vacancy-ordered double perovskite Cs2PtCl6, at a pressure of 3 GPa by GGA-PBEsol (remark: without LO-TO splitting) => top optical phonon 344 cm⁻¹ [experiment: Cs2PtCl6 (Fm-3m) at ambient pressure: highest zone-centre phonon = 338.9 cm⁻¹ (low-temperature Raman)]
L10 TiIr by r²SCAN => density of states within about 0.2 eV of the Fermi level 0.881 states/eV per atom, mean Fermi velocity 4.498 10⁵ m/s, energy relative to the Cmmm structure 25.20 meV/atom
K2 O2 Zn1 (I4/mmm, #139) by HSE => computed smallest direct gap 3.464 eV
Ni4InGe3 (Im-3m), on the lattice of Ni4AlGe3 by PET-OMat-S (machine-learned potential) (remark: without LO-TO splitting) => top optical phonon 277 cm⁻¹
Al2 Se4 Zn1 (I-42m, #121), ε_biax = +2% in the (110) plane, all other strains zero by r²SCAN => energy relative to the unstrained cell 6.673 meV/atom, mean in-plane stress, positive in tension 2.130 GPa
Br1 Ca2 Sb1 (P4/mmm, #123) by GGA-PBEsol (remark: without LO-TO splitting) => top optical phonon 204 cm⁻¹
TiNi2Al9 (P-1) by GGA-PBEsol => mean distance from Ti to its 12 nearest neighbours 2.769 Å
2H-WS2 (P63/mmc, #194), biaxially strained by +2% in the (0001) plane by LDA => computed band gap 0.7 eV [experiment: unstrained WS2 (P63/mmc): band gap = 1.4 eV (bulk, indirect)]
Ga1 Ge1 K1 S4 (I-4, #82) by HSE => computed band gap 4.0 eV
Cu1 S1 Se2 Sn1 Y1 (Cc, #9) by optB88-vdW (remark: doubtful: it includes the strain energy of another functional's geometry) => energy of mixing from YCuSnS3 and YCuSnSe3 in the Ama2 structure 2.682 meV/atom
Sc4RhPd3 (P4/mmm) by HSE (remark: doubtful) => density of states within about 0.2 eV of the Fermi level 0.430 states/eV per atom
La2FeNiO6 (R-3) by mBEEF => volume 12 Å³ per atom
Pt1 Ru1 (Pmma, #51) by r²SCAN => density of states within about 0.2 eV of the Fermi level 1.511 states/eV per atom, mean Fermi velocity 3.148 10⁵ m/s, Drude plasma energy (mean over directions) 6.190 eV, resistivity times mean free path, ρλ (mean over directions) 5.483 10⁻¹⁶ Ω m²
Cu3 Ti1 (Pmmn, #59), -0.5% uniaxial strain parallel to [100] by GGA-PBEsol => computed band gap 0.0 eV
Ga1 Nb1 Ru3 Ti1 (Amm2, #38) by GGA-PBEsol => lowest optical phonon at the zone centre (negative if imaginary) 125.6 cm⁻¹
Cu6 Ir1 Ti1 (P4/mmm, #123) by r²SCAN => density of states within about 0.2 eV of the Fermi level 0.857 states/eV per atom
ordered Mo0.5W0.5Pt5 (C2/m, #12) by TPSS (remark: doubtful: it includes the strain energy of another functional's geometry) => energy of formation -0.2 eV per atom
ZrTaMo3 (Fmm2) by HSE => computed band gap 0.0 eV
BiMoN3 (Pmc21) by r2SCANh => computed band gap 1.7 eV
Se1 Sr3 Te2 (P-3m1, #164) by GGA-PBEsol => lowest optical phonon at the zone centre (negative if imaginary) 66.74 cm⁻¹, mean electronic relative permittivity 6.047, long-wavelength refractive index (mean over directions) 2.459, birefringence (extraordinary less ordinary index) -0.010
V5Mo (P-3m1), +2.4% biaxial strain in the (0001) plane by PET-OMAD-S (machine-learned potential) (remark: without LO-TO splitting) => top optical phonon 290 cm⁻¹
ordered Ba0.5Sr0.5ZrO3 (Imm2, #44) by HISS => computed smallest direct gap 5.955 eV
C3 N6 Y2 (C2/m, #12) by LDA (remark: doubtful) => hole mass (harmonic mean over directions) 1.487 m_e
Co1 Mg4 Pt3 Sb4 (P-43m, #215) by r²SCAN => density 8.458 g/cm³, mean distance to the nearest neighbour 2.611 Å, lattice constant a 6.225 Å, mean distance from Co to its 8 nearest neighbours 2.633 Å, mean distance from Pt to its 8 nearest neighbours 2.719 Å
ordered KMgP0.5As0.5 (P4mm, #99) by PET-MAD-S 1.6 (machine-learned potential) => lowest optical phonon at the zone centre (negative if imaginary) 101.2 cm⁻¹, mean lattice thermal conductivity at 300 K 4.031 W/(m K), lattice thermal conductivity across the c axis at 300 K 5.143 W/(m K), lattice thermal conductivity along the c axis at 300 K 1.806 W/(m K), mean lattice thermal conductivity at 300 K with a single isotope of each element 4.089 W/(m K)
O16 Sn3 Zr5 (P1, #1) by GGA-PBEsol => energy of formation -2.8 eV per atom
C6 Si5 Ta1 (P3m1, #156) by GGA-PBEsol => density of states within about 0.4 eV of the Fermi level 0.214 states/eV per atom
Hf1 Pt1 Se6 Zr1 (P3m1, #156) by r2SCAN+D3(BJ) => lowest optical phonon at the zone centre (negative if imaginary) 19.77 cm⁻¹
Mg5CdZn2O8 (P4/mmm), at 2.5 GPa by GGA-PBEsol (remark: without LO-TO splitting) => top optical phonon 648 cm⁻¹
ordered Ga0.5Al0.25In0.25As0.75Sb0.25 (Cm, #8) by LDA (remark: doubtful: the gap is so narrow that the bands may be inverted) => hole mass (harmonic mean over directions) 0.054 m_e
C1 Se2 (Cmce, #64), at a pressure of 3 GPa by r2SCAN+D3(BJ) => volume 23 Å³ per atom
Se3 Te4 Zn7 (R3m, #160) by vdW-DF-cx => computed band gap 0.7 eV